Calculated properties

r2SCAN predicts that anatase titania (space group I41/amd) has a density of 3.88 g/cm³, an energy above competing phases of -151 meV/atom and a cohesive energy of 6.78 eV/atom. Experimentally, TiO2 (I41/amd) has a density of 3.9 g/cm³ (anatase) and a cohesive energy of 6.5625 eV per atom (anatase, 0 K).
r2SCAN predicts that the (110) surface plane of Hf3Ni4Si4 (space group Immm) (spin polarization neglected) has a surface energy of 2.46 J/m².
HSE06 gives In2SnO5 (space group Cmcm) a calculated band gap of 2.98 eV.
r2SCAN+rVV10 gives the (110) surface plane of HgZn6BeTe8 (space group P-42m) a surface energy of 0.42 J/m².
r2SCAN gives ceria (cerium(IV) oxide) a bulk modulus of 192 GPa. Experimentally, it has a bulk modulus of 220 GPa (powder, high-pressure synchrotron X-ray diffraction).
r2SCAN+rVV10 gives Pb2CdS3 (space group P-3m1) a density of 7.18 g/cm³ and a cohesive energy of 3.47 eV/atom.
HSEsol predicts that BaSrSi2P4 (space group I-4) has a calculated least direct gap of 1.54 eV, a calculated band gap with spin-orbit coupling of 1.54 eV, a density of 3.64 g/cm³ and an energy above competing phases of 38 meV/atom.
r2SCAN+rVV10 predicts that PdPt3Sn4S4 (space group P1) has a bulk modulus of 126 GPa.
the study of a defect in DD-RSH-CAM (with r2SCAN's lattice and size correction) gives a substitutional potassium impurity at the barium site in Ba2RhNbO6 (space group Fm-3m) a defect's acceptor level by DD-RSH-CAM, above the valence-band top of 0.86 eV and a defect's deepest level by DD-RSH-CAM, from the nearer band edge of 0.86 eV.
r2SCAN+rVV10 gives AlGeTe (space group R-3m) (element: Te) an energy of a vacancy of Te in a face of 3.32 eV.
r2SCAN+U predicts that MnAlTi5TaO16 (space group Cmm2) has a formation energy of -3.10 eV per atom.
r2SCAN gives SmRu2Ge2 (space group I4/mmm) a density of 9.20 g/cm³, an energy above competing phases of -104 meV/atom and a states at Fermi level of 0.43 per eV per atom.
r2SCAN gives CoAlO3 (space group R3c) a shear modulus of 166 GPa and a Young's modulus of 411 GPa.
r2SCAN predicts that Ba2Al(PO4)2(OH) (space group P21/m) has a volume of 12.3 Å³ per atom.
PBEsol predicts that PdPt3Hg4 (space group P4/mmm) has a shear modulus of 44 GPa and a Young's modulus of 122 GPa.
r2SCAN predicts that ScBO (space group R-3m) has a bulk modulus of 132 GPa.
r2SCAN predicts that the (11-22) surface plane of Hf5Ge3 (space group P63/mcm) has a work function of 3.84 eV.
r2SCAN predicts that Li7Nb9O18 (space group Cm) has a density of 5.55 g/cm³, an energy above competing phases of 50 meV/atom, a cohesive energy of 6.12 eV/atom and a states at Fermi level of 0.12 per eV per atom.
r2SCAN predicts that the (2-21) surface plane of ScTi5N4 (space group P-1) has a work function of 3.17 eV.
r2SCAN gives the (11-1) surface plane of Cu2MgZrO4 (space group P2/m) (on: cation) an adsorption energy of CO on a metal or metalloid ion of -0.57 eV, an adsorption energy of H2O on a metal or metalloid ion of -1.01 eV and an adsorption energy of CO on a metal or metalloid ion less that of H2O of 0.44 eV.
HSE06 gives tungsten dinitride (space group P6422) a volume of 20.6 Å³ per atom. Experimentally, WN2 (R-3m) has a volume of 13.18 Å³/atom (diffraction).
HSE06 gives BaLu2O4 (space group Pnma) a calculated least direct gap of 4.71 eV, a calculated band gap with spin-orbit coupling of 4.69 eV, a density of 8.78 g/cm³ and an energy above competing phases of 0 meV/atom.
QSGW gives rock-salt magnesium selenide a least direct gap by QSGW of 4.75 eV. When MgSe (zinc blende, F-43m) is measured, the band gap is 4.05 eV (300 K).
r2SCAN+rVV10 gives KLiDy2Mo4O16 (space group C2/c) a formation energy of -2.68 eV per atom.